{"formula": "rock-salt OZn", "case": "[001] axis strained by +1.5%, remaining dimensions unchanged", "xc": "DD-RSH-CAM", "computed band gap [eV]": 3.55, "expt.": "unstrained OZn (P63mc): band gap = 3.25 eV (direct)"}
{"formula": "Pb4SeTe3", "sg": "P4/mmm", "case": "ε_biax = +3% in the (110) plane, all other strains zero", "xc": "mTASK", "computed band gap [eV]": 1.42}
{"formula": "SrAg2Al", "sg": "R-3m", "xc": "hybrid DFT (HSE06)", "computed band gap [eV]": 0.00}
{"formula": "Zr2SnS2Se4", "sg": "P3m1", "case": "+2.4% uniaxial strain along [11-20], other dimensions held", "xc": "r2SCAN+rVV10", "computed band gap [eV]": 0.55}
{"formula": "F6PdSn", "sg": "R-3", "case": "(0001)-plane biaxial strain: -0.75%", "xc": "vdW-DF-cx", "computed band gap [eV]": 0.00}
{"formula": "Al3As2InP2", "sg": "Cm", "xc": "DFT (r2SCAN)", "computed band gap [eV]": 1.83}
{"formula": "Y2HfGa5", "sg": "I4mm", "xc": "hybrid DFT (HSE06)", "computed band gap [eV]": 0.00}
{"formula": "ClFRb", "sg": "I4/mmm", "xc": "HSE03", "computed band gap [eV]": 4.47}
{"formula": "BaBiInS5Sr", "sg": "Cmc2_1", "xc": "SG4", "computed band gap [eV]": 1.47}
{"formula": "CdS", "sg": "R3m", "xc": "evGW@r2SCAN", "computed band gap [eV]": 2.47, "expt.": "CdS (phase not stated): band gap = 2.4 eV (bulk macrocrystals)"}
{"formula": "GaSiTi", "sg": "Cmcm", "case": "(001)-plane biaxial strain: -1.2%", "xc": "hybrid DFT (HSE06)", "computed band gap [eV]": 0.00}
{"formula": "Ba2O6PSb", "sg": "Fm-3m", "xc": "PBEsol0", "computed band gap [eV]": 3.37}
{"formula": "FeB2", "sg": "Pnma", "case": "at 5 GPa", "xc": "hybrid DFT (HSE06)", "computed band gap [eV]": 1.21}
{"formula": "Pd5Ta", "sg": "Cmmm", "xc": "hybrid DFT (HSE06)", "computed band gap [eV]": 0.00}
{"formula": "Ba2NiSbO6", "sg": "Fm-3m", "xc": "HSE12", "computed band gap [eV]": 0.00}
{"formula": "CdS4Zn3", "sg": "R3m", "case": "at 6 GPa", "xc": "PBEsol+U", "computed band gap [eV]": 1.74, "expt.": "Cd0.25Zn0.75S (alloy, P63mc): band gap = 3.2 eV (film, optical absorption)"}